verneite (Na2Ca3Al2F14): theory against experiment

Density
- calculated, DFT-r2SCAN: 3.04 g/cm³
- calculated, r2SCAN+rVV10: 3.09 g/cm³
- calculated, r2SCAN0: 3.08 g/cm³
- measured: 2.974 g/cm³ (verneite, from unit cell and empirical formula of natural sample, X-ray density)

Volume
- calculated, r2SCAN+rVV10: 12.44 Å³/atom
- calculated, r2SCAN0: 12.47 Å³/atom
- calculated, DFT-r2SCAN: 12.63 Å³/atom
- measured: 12.85 Å³/atom (diffraction)